{"compound": "SiGe", "space_group": "P-3m1", "system": "+2.4% biaxial strain in the (0001) plane", "method": "PBEsol", "remark": "without LO-TO splitting", "top zone-centre optical mode [cm^-1]": 469, "measured": "Si0.5Ge0.5 (diamond-type random alloy, Fd-3m): highest zone-centre phonon = 490 cm⁻¹ (film, 300 K, Raman scattering)"}
{"compound": "MgZn5O6", "space_group": "P-3m1", "system": "uniaxially strained by -3% along [11-20]", "method": "PBEsol0", "calculated VBM–CBM gap [eV]": 3.40}
{"compound": "GeSn5", "space_group": "P3m1", "method": "LDA", "DOS within ~0.2 eV of EF [states/eV per atom]": 0.105}
{"compound": "W3MoC4", "space_group": "Amm2", "system": "uniaxially strained by +1.5% along [100]", "method": "PBE", "DOS within ~0.2 eV of EF [states/eV per atom]": 0.170, "energy relative to the unstrained structure [meV/atom]": 3.962, "stress along the uniaxial loading direction (positive for tension) [GPa]": 8.630}
{"compound": "In3GaN4", "space_group": "Pm", "method": "r2SCAN", "a [Å]": 5.597, "b lattice parameter [Å]": 3.452, "c [Å]": 6.010, "density [g/cm³]": 6.725, "mean nearest-neighbour distance [Å]": 2.055, "interaxial angle β in the conventional cell [°]": 90.09}
{"compound": "SnSiC2", "space_group": "P6_3mc", "method": "PBE", "V/N [Å³ per atom]": 13.4}
{"compound": "MgSiN2", "space_group": "R-3m", "method": "PBE", "ΔHf [eV/atom]": -0.89}
{"compound": "GeSi4C5", "space_group": "Cm", "method": "GFN1-xTB (tight binding)", "calculated VBM–CBM gap [eV]": 0.00}
{"compound": "TaNb3S7Te", "space_group": "Cm", "method": "PBEsol", "calculated VBM–CBM gap [eV]": 0.00}
{"compound": "Ba2ScNbO6", "space_group": "P4/mmm", "method": "PBEsol", "a [Å]": 4.093, "c [Å]": 8.258, "density [g/cm³]": 6.103, "mean nearest-neighbour distance [Å]": 2.164, "minimum first-shell distance around Ba [Å]": 2.795, "distance from Ba to its farthest first-shell neighbor [Å]": 3.024}
{"compound": "TiN", "method": "PBE", "V/N [Å³ per atom]": 9.6, "measured": "volume = 9.51 Å³/atom (diffraction)"}
{"compound": "NiCoAl2", "space_group": "R3m", "method": "PET-OMat-S (machine-learned potential)", "lowest zone-center optical phonon frequency (negative if imaginary) [cm^-1]": 110.1}
{"compound": "Si2CGe", "space_group": "Pmm2", "method": "r2SCAN", "lowest zone-center optical phonon frequency (negative if imaginary) [cm^-1]": 168.4}
{"compound": "MgTe", "space_group": "P6_3mc", "system": "uniaxially strained by +1% along [11-20]", "method": "PBEsol", "energy relative to the unstrained structure [meV/atom]": 0.330, "stress along the uniaxial loading direction (positive for tension) [GPa]": 0.317}
{"compound": "Nb2Mo2O11", "space_group": "R-3m", "method": "LDA+U", "remark": "doubtful", "hole conductivity effective mass (directional harmonic mean) [m_e]": 2.122}
{"compound": "h-MgO", "space_group": "P6_3/mmc", "method": "PBE", "a [Å]": 3.517, "c [Å]": 4.230, "density [g/cm³]": 2.954, "mean nearest-neighbour distance [Å]": 2.031, "minimum first-shell distance around Mg [Å]": 2.031, "distance from Mg to its farthest first-shell neighbor [Å]": 2.115, "measured": "MgO (magnesia, Fm-3m): density = 3.58 g/cm³"}